First-principles data

Crystal  Space group  System  Functional  Remark  Result  lab value
Ag₃Cu₄  I4/mmm  (001)-plane biaxial strain: -2%  r²SCAN  -  unit-cell edge length a 2.823 angstrom; lattice parameter c 24.52 angstrom; density 9.823 g/cc; mean nearest-neighbour distance 2.586 angstrom; shortest bond length from Ag to its first coordination sphere 2.698 angstrom; maximum distance from Ag to its first-shell neighbors 3.272 angstrom  -
V₆Cr₂Mo₃In  Immm  under an applied pressure of 9 GPa  HSE06  -  calculated E_gap 0.00 eV  -
ordered Sn₀.₃₇₅Ge₀.₂₅Si₀.₃₇₅  P3m1  -  MACE-MPA-0 (machine-learned potential)  -  atomic volume 26.3 A^3/atom  -
Sr  Im-3m  -  WC  -  atomic volume 49.1 A^3/atom  Sr (Fm-3m): volume 56.32 Å³/atom (diffraction)
Co₂AlSn₂  P-3m1  -  LDA  -  atomic volume 15.4 A^3/atom  -
Nb₄Pd₃PtSi₈  I-42m  -  N12  doubtful: it includes the strain energy of another functional's geometry  E_f -0.70 eV atom⁻¹  -
Ni₃In₄Sn  P4mm  -  r²SCAN  -  atomic volume 18.2 A^3/atom  -
Co₃AgCu₄In₄  P3m1  -  PET-OMat-S (machine-learned potential)  -  stiffness matrix element C11 153.3 GPa; stiffness matrix element C12 82.12 GPa; stiffness matrix element C13 87.66 GPa; stiffness matrix element C33 117.6 GPa; stiffness matrix element C44 16.26 GPa  -
C₁₀H₆F₆N₂O₂  P-1  under an applied pressure of 6 GPa  HSE06+D3(BJ)  doubtful: the cell isn't fully relaxed  atomic volume 8.2 A^3/atom  C10H6F6N2O2 (P-1) at ambient pressure: volume 10.64 Å³/atom (294 K, diffraction)
FrK₂Au₃Sb₂  R-3m  -  PET-MAD-S 1.6 (machine-learned potential)  -  B0 24 GPa  -
Ba₂TlVO₆  R-3  same cell size and shape as Ba₂TlNbO₆  GGA-PBEsol  -  GH 32.63 GPa; Hill Young's modulus EH 87.97 GPa; stiffness matrix element C11 139.3 GPa; stiffness matrix element C12 82.15 GPa; stiffness matrix element C13 64.45 GPa  -
PdPbS  Pca21  -  BEEF-vdW  -  E_f -0.32 eV atom⁻¹  -
LiFeBr₂I₂  C2  (001)-plane biaxial strain: -0.75%  vdW-DF2  -  magnetization M 0.00 Bohr magnetons per atom  -
HT-TiPtGe  Pnma  (001)-plane biaxial strain: -0.75%  mTASK  -  calculated E_gap 0.00 eV  -
SrO₂  C2/c  shear strain of +0.75% between the [010] and [001] directions  HSE06  -  mean nearest-neighbour distance 1.833 angstrom; shortest bond length from O to its first coordination sphere 1.478 angstrom; maximum distance from O to its first-shell neighbors 1.478 angstrom  -
BaCaZnS₃  Cmcm  -  GGA-PBEsol  -  E_f -1.72 eV atom⁻¹  -
Zr3P  I-4  -  r²SCAN  -  electronic DOS in a window of about ±0.4 eV centered on the Fermi energy 0.765 states/eV per atom  -
Ag₄Cd₂SiGeS₈  Pm  (001)-plane biaxial strain: +2%  r²SCAN  -  me* 0.19 mₑ  -
LiFeO₂  I4₁/amd  AFM ↑↓↑↓  HSE06  doubtful  largest local magnetic moment (spin contribution) 4.224 μB  LiFeO2 (tetragonal, I41/amd): ordered moment 4.5 μB (for Fe, 77 K)
Ti₂CuAl  P2₁/m  -  r²SCAN  -  atomic volume 15.2 A^3/atom  -
MgZnPbMnO₆  R3  -  B1WC  -  calculated E_gap 2.53 eV  -
Mn₂AlZn  P4/mmm  -  SevenNet-0 (machine-learned potential)  -  atomic volume 13.5 A^3/atom  -
N  R-3c  -  LDA  -  atomic volume 15.5 A^3/atom  -
Mg₂AlBiO₆  R3  -  GGA-PBEsol  -  median of the optical transition energies 6.847 eV  -
Sc2Ru3Co  R-3m  +1% uniaxial strain along [0001]  LDA  -  atomic volume 14.8 A^3/atom  -
Cu3SbTe4  I-42m  +1% biaxial strain in the (001) plane  GGA-PBEsol  -  electronic DOS in a window of about ±0.2 eV centered on the Fermi energy 0.368 states/eV per atom; energy relative to the unstrained structure 0.974 meV/atom; mean biaxial stress (tension positive) 0.601 GPa  -
CeAu₂P₂  I4/mmm  -  r²SCAN  -  E_f -0.55 eV atom⁻¹  -
BaAgPSe₄  I-4  same cell size and shape as BaAgPS₄  mBJ  -  median of the optical transition energies 5.937 eV  -
Mg2Zn3S5  I-4m2  -  GGA-PBEsol  -  E_f -1.04 eV atom⁻¹  -
NbPt₂  Fd-3m  -  HSE12  -  lowest optical phonon frequency at Γ (imaginary shown as negative) -68.90 cm⁻¹  -
paraelectric LiNbO₃  -  -  HSE06  -  calculated Eg (direct) 4.113 eV; hole effective mass (harmonic mean over directions) 1.672 mₑ  LiNbO3 (R3c): smallest direct gap 3.9 eV (single crystal, 298 K, direct transition)
RuGa₂  P4/mmm  -  r²SCAN  -  density 8.195 g/cc; mean nearest-neighbour distance 2.541 angstrom; unit-cell edge length a 2.993 angstrom; lattice parameter c 5.440 angstrom; average nearest-neighbor distance at the 5-coordinate Ga site 2.561 angstrom  -